First-principles data

1. WSrBa2O6 (space group C2/m, No. 12): Hartree-Fock volume per atom 16.3 Å^3/atom
2. IrSrGe2 (space group R-3m, No. 166): vdW-DF3-opt1 minimum optical phonon frequency ω_min at the Γ point (imaginary modes negative) 64.65 cm-1
3. GaTlO2Cl2 (space group C2/c, No. 15): MACE-MPA-0+D3(BJ) (machine-learned potential) B0 32 GPa
4. ScBaSiF (space group P4/nmm, No. 129), +0.75% biaxial strain parallel to (100): r2SCAN ΔE vs. the undeformed cell 0.771 meV/atom, mean in-plane stress σ∥ (positive = tensile) 0.646 GPa
5. MoTa7 (space group Cmmm, No. 65), -1.6% biaxial strain parallel to (010): EAM (force field) minimum optical phonon frequency ω_min at the Γ point (imaginary modes negative) 83.89 cm-1
6. Zn2Mg3O5 (space group C2/m, No. 12), +0.75% biaxial strain parallel to (010): r2SCAN minimum optical phonon frequency ω_min at the Γ point (imaginary modes negative) 136.4 cm-1
7. Cr3MnW2 (space group Amm2, No. 38): PBEsol (remark: without LO-TO splitting) highest-frequency Γ mode without LO–TO splitting 308 cm-1
8. SnNb2S6 (space group P-3m1, No. 164): r²SCAN+rVV10 volume per atom 20.7 Å^3/atom
9. rutile HfO2, under biaxial strain of +2% in the (001) plane, other dimensions fixed: r2SCAN computed direct band gap 4.387 eV; vs measured: unstrained HfO2 (monoclinic, P21/c): smallest direct gap = 5.61 eV (powder, 300 K, diffuse reflectance)
10. Sn2CdBeP4 (space group I-4, No. 82): r2SCAN (remark: doubtful) average electron effective mass 0.25 mₑ
11. NaLiV2S4 (space group P-3m1): PBEsol+DMFT largest screened d-shell local moment in the paramagnetic phase 0.041 Bohr magnetons, largest instantaneous d-electron local moment 1.823 Bohr magnetons
12. Ga6PtRhLa2 (space group Amm2, No. 38): HSE06 volume per atom 20.0 Å^3/atom
13. W5Ti3 (space group Im-3m, No. 229): HISS computed energy band gap 0.00 eV
14. Zn2Au3AgMg2Ca2 (space group C2, No. 5): PBEsol DOS within ~0.4 eV of EF 0.434 states/eV per atom, largest normal-mode wavenumber at the simulation cell's Brillouin-zone center 259.4 cm-1, excess enthalpy over a mechanical mixture of I-4m2 CaMgAu2Zn and I-4m2 CaMgAg2Zn -1.802 meV/atom
15. Al4Cu4MoV3 (space group I4mm, No. 107): r2SCAN ΔHf -0.22 eV/atom
16. PtTi3 (space group P63/mmc, No. 194): HSE12s volume per atom 16.1 Å^3/atom; vs measured: PtTi3 (Pm-3n): volume = 15.91 Å³/atom (diffraction)
17. Mg3Hf3NiPd5 (space group Cmm2), at 4 GPa: PBEsol DOS within ~0.4 eV of EF 0.599 states/eV per atom
18. Al6RhNi3 (space group Amm2, No. 38): r2SCAN average bond length from Rh to its 8 closest atoms 2.538 Å
19. AlGa3PN3 (space group Pm, No. 6), ε_[100] = +1.6%, uniaxial: r2SCAN minimum optical phonon frequency ω_min at the Γ point (imaginary modes negative) 100.9 cm-1
20. AlSe (space group Fm-3m, No. 225): HSE06 ΔHf -0.46 eV/atom
21. PdSe2Br6 (space group P-1, No. 2), at 2 GPa: GW (G0W0 from r²SCAN) computed direct band gap 2.089 eV
22. zinc-blende MgSe (space group F-43m, No. 216): HSE06 computed direct band gap 3.654 eV; vs measured: band gap = 4.05 eV (zinc blende, 300 K)
23. BiTlNa2Br6 (space group R3, No. 146): r²SCAN+D4 ε∞ (isotropic average) 3.742, orientationally averaged refractive index in the long-wavelength limit 1.935, birefringence Δn (ne − no) 0.003
24. AlCuAg (space group P-6m2, No. 187): HSE06 volume per atom 14.9 Å^3/atom
25. AgYS2 (space group P2/m, No. 10): DD-RSH-CAM+SOC computed direct band gap 3.433 eV
26. chalcopyrite CdSiAs2 (space group I-42d, No. 122), strained +4.5% in shear between [110] and [001]: SCAN+rVV10 ΔE vs. the undeformed cell 6.782 meV/atom, τ 2.231 GPa
27. Pb5Sn3O12 (space group P1, No. 1): LDA (remark: doubtful: it includes the strain energy of another functional's geometry) excess enthalpy over a mechanical mixture of P21/c Pb2O3 and P21/c Sn2O3 -58.59 meV/atom
28. NbNi2PO7 (space group Cm, No. 8): r²SCAN+rVV10 (remark: not the ground state) volume per atom 11.6 Å^3/atom
29. In2Zr3Hf (space group P-3m1, No. 164): PET-OMAD-S (machine-learned potential) Voigt–Reuss–Hill shear modulus 46.40 GPa, polycrystalline Young's modulus (Hill) 120.9 GPa, largest normal-mode wavenumber at the simulation cell's Brillouin-zone center 201.3 cm-1, excess enthalpy over a mechanical mixture of P63/mmc Zr2In and P63/mmc Hf2In -3.430 meV/atom, Poisson's ratio from the Hill-averaged bulk and shear moduli 0.303, isotropic aggregate VP 4.323 km/s
30. Mo2VZr2 (space group R-3m, No. 166): PBEsol volume per atom 16.9 Å^3/atom
31. 9R-RuBaO3, ε_[11-20] = -2.4%, uniaxial: r2SCAN volume per atom 13.6 Å^3/atom; vs measured: unstrained RuBaO3 (R-3m): volume = 13.78 Å³/atom (diffraction)
32. CeNI (space group P4/nmm, No. 129): r²SCAN+D3(BJ) ΔHf -1.90 eV/atom